Computed values

| compound | space group | system | method | remark | result | expt. |
|---|---|---|---|---|---|---|
| Bi1 Br1 Ca1 Se2 | C2/m | - | DFT-PBEsol | - | theoretical Eg^dir 1.821 eV | - |
| Ge1 O5 Sc2 | C2/c | -1% uniaxial strain along [010] | DD-r2SCANH | - | theoretical Eg^dir 7.585 eV | - |
| HgZnSSe | R3m | -1.5% biaxial strain in the (0001) plane | PBE0 | - | theoretical Eg^dir 1.360 eV | - |
| As1 Ba2 Bi1 O6 | R-3 | on the lattice of Ba2BiSbO6 | rMS-RPBEl | - | theoretical Eg^dir 1.748 eV | - |
| Hg3 S2 Se2 Zn1 | Cmm2 | -3% uniaxial strain along [100], other dimensions held | DFT-r2SCAN | doubtful: the gap is so narrow that the bands may be crossed or inverted | theoretical Eg^dir 0.102 eV | - |
| O3 Pb1 Zr1 | R-3c | - | LAK | - | theoretical Eg^dir 3.417 eV | - |
| Ir1 Nb1 Si1 | F-43m | on the lattice of NbIrGe | DFT-HSE06 | - | theoretical Eg^dir 1.779 eV; Voigt–Reuss–Hill shear modulus 93.73 GPa; polycrystalline Young's modulus (Hill) 242.3 GPa; C11 291.6 GPa; C12 146.4 GPa; C44 111.2 GPa | - |
| C₄H₇BrINTe₂ | Cc | - | PBE0-1/3 | - | theoretical Eg^dir 4.052 eV | - |
| As1 Ba1 P2 | P-1 | - | DFT (LDA) | - | theoretical Eg^dir 0.750 eV | - |
| C42 F28 | P-1 | - | HSE06+D3 | - | theoretical Eg^dir 2.063 eV | - |
| Be3HgZn3Te7 | R3m | - | DFT-HSE06 | - | theoretical Eg^dir 1.829 eV | - |
| C₁₁H₁₂FAtN₄O₃ | P1 | - | rVV10 | doubtful: the cell isn't fully relaxed | theoretical Eg^dir 2.863 eV | - |
| Ba2 O8 Si3 | P2₁ | +1.5% biaxial strain in the (001) plane | GW (G₀W₀@PBEsol) | - | theoretical Eg^dir 6.683 eV | - |
| Al3 As2 P1 | I-4m2 | - | WC | - | theoretical Eg^dir 1.700 eV | - |
| Cd3 Hg1 Se3 Te1 | P3m1 | - | TASK | - | theoretical Eg^dir 0.845 eV | - |
| F6 Na3 Sb1 | R3 | - | RS-DDH | - | theoretical Eg^dir 7.664 eV | - |
| Na3 O4 P1 | I-42m | on the lattice of Ag3PO4 | DFT-r2SCAN | - | theoretical Eg^dir 4.362 eV | - |
| Sb2O3 | P-421c | - | DFT-PBEsol | - | theoretical Eg^dir 1.719 eV | Sb2O3 (orthorhombic, Pccn): optical gap 3.3 eV |
| Ba2 Ge3 H3 In3 Sr1 | R3 | on the lattice of Ba2SrIn3Sn3H3 | DFT-HSE06 | - | theoretical Eg^dir 0.378 eV; median energy of optical transitions 2.439 eV | - |
| Ga1 Se2 | P1 | +0.8% uniaxial strain along [100] | DFT-PBEsol | - | theoretical Eg^dir 0.731 eV | - |
| B1 Be2 F2 K1 O3 | R32 | - | WC | - | theoretical Eg^dir 6.382 eV | optical gap 8.43 eV (UV absorption edge) |
| ordered Si₀.₅Sn₀.₅ | P3m1 | -1.5% biaxial strain in the (0001) plane | DFT-HSE06 | - | theoretical Eg^dir 1.285 eV | - |
| SrCl2 | Pnnm | - | DFT-r2SCAN | - | theoretical Eg^dir 5.962 eV | SrCl2 (Fm-3m): band gap 7.5 eV (Cl K and L2) |
| F1 O2 Rb1 Se1 | P2₁/m | - | PBEsol0 | - | theoretical Eg^dir 5.639 eV | - |
| C₈H₆Br₄ | P-1 | at 2 GPa | HSE06+D3 | - | theoretical Eg^dir 4.204 eV | - |
| Cs2 K1 Mg2 Te4 Tl1 | Cm | +1.5% shear strain between [100] and [010] | DFT-r2SCAN | - | theoretical Eg^dir 2.252 eV | - |
| wurtzite ZnS | P63mc | - | GW (G₀W₀@LDA) | - | theoretical Eg^dir 3.458 eV | band gap 3.91 eV (2H, 2 K, gap at Gamma) |
| C₃H₉ISn | P2₁/m | at 3 GPa | r2SCAN+D3(BJ) | - | theoretical Eg^dir 3.985 eV | - |
| Hg2 Mg1 Te4 Zn1 | I-42m | +2% biaxial strain in the (001) plane | DFT-HSE06 | - | theoretical Eg^dir 1.113 eV; E_strained − E_unstrained 3.644 meV per atom; ⟨σ∥⟩ (tension positive) 0.887 GPa | - |
| Pb4 S3 Se3 Sn2 | Cm | - | DFT-HSE06 | - | theoretical Eg^dir 0.598 eV | - |
| delta-GaSe | P63mc | +2.4% uniaxial strain along [1-100], other dimensions held | HSE06+D3 | - | theoretical Eg^dir 1.657 eV; E_strained − E_unstrained 3.270 meV per atom; longitudinal stress in uniaxial tension (+) or compression (−) 2.293 GPa | GaSe (P63mc): band gap 2.3 eV (film, 3 layers, 77 K, scanning tunnelling spectroscopy) |
| Ag2 Pb1 S4 Sn1 | I222 | started as I222 (form 1) | DFT-HSE06 | - | theoretical Eg^dir 1.473 eV | - |